Within GGA-PBEsol, WNb2Ta3 in Cmmm is found to have a volume of 17.2 Å³ per atom.
Within GGA-PBEsol, SrClBr in R-3m is found to have a volume of 30.0 Å³ per atom.
Cd4N2BrI in R-3m was studied in TM, where its volume equals 19.5 Å³ per atom.
Ge2N2O in Imm2 was studied in GGA-PBEsol, where its volume equals 13.8 Å³ per atom. As measured, Ge2N2O (Cmc21) has a volume of 13.68 Å³/atom (diffraction).